First-principles data

Task: estimate the DFT (PBEsol) result for B3 ZnO (-3% (110) biaxial strain).
Answer: lowest q = 0 optical phonon frequency ν_opt (minus sign if imaginary) 394.6 cm^-1

Q: What does DFT (r2SCAN) give for the sodium niobium nitride NaNbN2 (R-3m) (ε_[1-100] = +1%, uniaxial)?
A: The strain energy is 1.395 meV per atom and the σ (uniaxial, tension positive) is 3.957 GPa.

Task: estimate the DFT (PBEsol) result for dhcp Cu (ε_[11-20] = +0.5%, uniaxial).
Answer: volume 11 Å3/atom
As measured, unstrained Cu (Fm-3m) has a volume of 11.49 Å³/atom (180 K, diffraction).

Q: What does SevenNet-l3i5 (machine-learned potential) give for the Pt-Co-Ni compound PtCoNi6 (P4/mmm)?
A: The bulk modulus K is 233 GPa.

Task: estimate the DFT (PBEsol) result for elpasolite Na2LiAlH6 (ε_[110] = -1%, uniaxial).
Answer: strain energy 0.281 meV per atom and σ (uniaxial, tension positive) -0.737 GPa

Task: estimate the DFT (r2SCAN) result for FeCoMn (P3m1).
Answer: calculated band gap 0.0 eV

Q: What does PET-MAD-S 1.6+D3(BJ) (machine-learned potential) give for O3-NaScO2 (ε_[0001] = +2.4%, uniaxial)?
A: The volume is 12 Å3/atom.
When unstrained NaScO2 (R-3m) is measured, the volume is 11.77 Å³/atom (diffraction).

Task: estimate the DFT (PBE) result for the lithium aluminum hydride LiAlH4 (P-43m) (+1.5% biaxial strain parallel to (110), zero out-of-plane strain).
Answer: strain energy 0.790 meV per atom and average in-plane stress (σxx + σyy)/2 (tensile > 0) 0.722 GPa

Task: estimate the SevenNet-l3i5 (machine-learned potential) result for NaNbO3 (Amm2).
Answer: lowest q = 0 optical phonon frequency ν_opt (minus sign if imaginary) 49.23 cm^-1

Q: What does PET-OMat-S (machine-learned potential) give for R8 Ge (R-3) (-2.25% biaxial strain parallel to (11-20), zero out-of-plane strain)?
A: The strain energy is 9.045 meV per atom and the average in-plane stress (σxx + σyy)/2 (tensile > 0) is -3.128 GPa.

Task: estimate the PET-OMAD-S (machine-learned potential) result for Sn2GeSi (R3m).
Answer: volume 28 Å3/atom

Q: What does DFT (r2SCAN) give for the magnesium yttrium oxide MgY2O4 (I4/mmm) (under 2 GPa pressure)?
A: The volume is 12 Å3/atom.